KAlS₂ (space group I-42d) by DFT-PBEsol => G_VRH 11.37 GPa, modulus of elasticity (Hill average) 30.59 GPa, C11 82.55 GPa, C12 27.61 GPa, C13 24.41 GPa
CrB-type YSi (space group Cmcm) by PET-OMAD-S (machine-learned potential) => G_VRH 60.93 GPa, modulus of elasticity (Hill average) 148.6 GPa, isotropic Poisson ratio (VRH) 0.219, aggregate compressional wave velocity VP 6.061 km/s, transverse elastic wave velocity in the polycrystal 3.634 km/s, elastic Debye temperature θD 433.5 K
La₃As₂Te (space group Immm) by SevenNet-0 (machine-learned potential) => G_VRH 25.36 GPa, modulus of elasticity (Hill average) 66.86 GPa, isotropic Poisson ratio (VRH) 0.318, aggregate compressional wave velocity VP 3.917 km/s, transverse elastic wave velocity in the polycrystal 2.024 km/s, elastic Debye temperature θD 214.7 K
K2CaMgAs2 (space group P-4m2) by N12 => G_VRH 15.91 GPa, modulus of elasticity (Hill average) 39.34 GPa, C11 54.76 GPa, C12 10.82 GPa, C13 14.70 GPa
rock-salt CsBr (space group Fm-3m) by DFT-PBEsol => G_VRH 5.69 GPa, modulus of elasticity (Hill average) 14.83 GPa, energy per atom referenced to the CsCl-type structure -5.49 meV per atom, isotropic Poisson ratio (VRH) 0.304, aggregate compressional wave velocity VP 2.308 km/s; vs measured: CsBr (CsCl type, Pm-3m): shear modulus = 8.9 GPa (single crystal, 286 K, Hill average of single-crystal constants, ultrasonic pulse), longitudinal speed of sound = 2.478 km/s (single crystal, 298 K, Hill average of single-crystal constants, ultrasonic pulse); CsBr (Pm-3m): Young's modulus = 22.7 GPa (polycrystal, 260 K, Hill average computed from single-crystal elastic constants); CsBr (cubic, Pm-3m): Poisson's ratio = 0.26 (polycrystal, 293 K)
In₄PAsSb₂ (space group I-42m) by MACE-MPA-0 (machine-learned potential) => G_VRH 18.80 GPa, modulus of elasticity (Hill average) 49.78 GPa, C11 62.65 GPa, C12 40.56 GPa, C13 39.54 GPa, C33 60.43 GPa
AgIrS₂ (space group R-3m) by MACE-MPA-0 (machine-learned potential) => G_VRH 20.76 GPa, modulus of elasticity (Hill average) 57.42 GPa, C11 123.8 GPa, C12 54.47 GPa, C13 53.15 GPa, C33 175.3 GPa
BaAs₂Te₄ (space group R-3m) by DFT (LDA) => G_VRH 28.76 GPa, modulus of elasticity (Hill average) 72.81 GPa, C11 85.06 GPa, C12 21.90 GPa, C13 42.65 GPa, C33 85.51 GPa
MgInAlSe₄ (space group I-4) by DFT-PBEsol => G_VRH 15.76 GPa, modulus of elasticity (Hill average) 40.51 GPa, C11 44.67 GPa, C12 19.78 GPa, C13 28.01 GPa
InGaBi2O8 (space group P-1) by DFT-PBEsol => G_VRH 61.92 GPa, modulus of elasticity (Hill average) 163.2 GPa, isotropic Poisson ratio (VRH) 0.318, aggregate compressional wave velocity VP 5.405 km/s, transverse elastic wave velocity in the polycrystal 2.794 km/s, elastic Debye temperature θD 398.7 K
V₂Ir₃Ga (space group P4/mmm) by SevenNet-l3i5 (machine-learned potential) => G_VRH 33.77 GPa, modulus of elasticity (Hill average) 96.23 GPa, C11 322.4 GPa, C12 132.4 GPa, C13 181.3 GPa, C33 291.9 GPa
Sr₂FeH₆ (space group Fm-3m) by DFT-PBEsol => G_VRH 35.16 GPa, modulus of elasticity (Hill average) 86.82 GPa, C11 113.8 GPa, C12 24.94 GPa, C44 30.04 GPa
Ba2Mg3Al (space group R-3m) by SevenNet-0 (machine-learned potential) => G_VRH 12.37 GPa, modulus of elasticity (Hill average) 31.91 GPa, C11 43.14 GPa, C12 18.51 GPa, C13 16.99 GPa, C33 37.30 GPa
BaCaF4 (space group I41/amd) by PET-MAD-S 1.6 (machine-learned potential) => G_VRH 23.47 GPa, modulus of elasticity (Hill average) 63.39 GPa, C11 119.7 GPa, C12 53.84 GPa, C13 48.92 GPa, C33 97.57 GPa
In₃Ga₃AlAs₇ (space group R3m) by SevenNet-l3i5 (machine-learned potential) => G_VRH 26.07 GPa, modulus of elasticity (Hill average) 67.40 GPa, C11 92.14 GPa, C12 36.16 GPa, C13 33.41 GPa, C33 97.56 GPa
Sr₃Y₂Ag₂O₅Se₂ (space group I4/mmm) by SevenNet-l3i5 (machine-learned potential) => G_VRH 23.41 GPa, modulus of elasticity (Hill average) 63.36 GPa, C11 113.7 GPa, C12 94.58 GPa, C13 42.87 GPa, C33 88.44 GPa
YScAu₂Ga₂ (space group P-3m1) by PET-OMAD-S (machine-learned potential) => G_VRH 48.74 GPa, modulus of elasticity (Hill average) 125.5 GPa, C11 209.5 GPa, C12 92.77 GPa, C13 55.83 GPa, C33 114.8 GPa
AlPS4 (space group I-4) by PET-OMAD-S (machine-learned potential) => G_VRH 15.68 GPa, modulus of elasticity (Hill average) 38.69 GPa, C11 44.23 GPa, C12 2.61 GPa, C13 23.06 GPa, C33 38.91 GPa
Mg₃ZnSeTe₃ (space group Pm) by MACE-MPA-0 (machine-learned potential) => G_VRH 15.09 GPa, modulus of elasticity (Hill average) 40.26 GPa, isotropic Poisson ratio (VRH) 0.334, aggregate compressional wave velocity VP 3.908 km/s, transverse elastic wave velocity in the polycrystal 1.952 km/s, elastic Debye temperature θD 206.6 K
AgInTe₂ (space group I-42d) by DFT-PBEsol => G_VRH 14.48 GPa, modulus of elasticity (Hill average) 39.19 GPa, C11 56.16 GPa, C12 38.62 GPa, C13 38.62 GPa, C33 56.03 GPa
Ca₂Ge₃O₈ (space group C2/m) by DFT-PBEsol => G_VRH 61.68 GPa, modulus of elasticity (Hill average) 161.5 GPa, isotropic Poisson ratio (VRH) 0.309, aggregate compressional wave velocity VP 6.913 km/s, transverse elastic wave velocity in the polycrystal 3.633 km/s
Mo₂Ru₃Ir₂Rh (space group Amm2) by PET-OMat-S (machine-learned potential) => G_VRH 161.8 GPa, modulus of elasticity (Hill average) 408.7 GPa, isotropic Poisson ratio (VRH) 0.263, aggregate compressional wave velocity VP 5.945 km/s, transverse elastic wave velocity in the polycrystal 3.373 km/s, elastic Debye temperature θD 459.6 K
cubic CsCdCl₃ (space group Pm-3m) by DFT-PBEsol => G_VRH 16.05 GPa, modulus of elasticity (Hill average) 41.85 GPa, C11 64.22 GPa, C12 21.18 GPa, C44 13.17 GPa
InSb by PET-OMAD-S (machine-learned potential) => G_VRH 23.44 GPa, modulus of elasticity (Hill average) 60.59 GPa, C11 69.50 GPa, C12 38.18 GPa, C44 30.72 GPa, isotropic Poisson ratio (VRH) 0.292; vs measured: shear modulus = 23 GPa (isotropic average), Young's modulus = 61.9 GPa (zincblende, isotropic polycrystal average), C11 = 66.69 GPa (single crystal, 300 K), C12 = 36.7 GPa (single crystal, 298 K, adiabatic), C44 = 30.2 GPa (single crystal, 300 K), Poisson's ratio = 0.298 (isotropic average of measured elastic constants)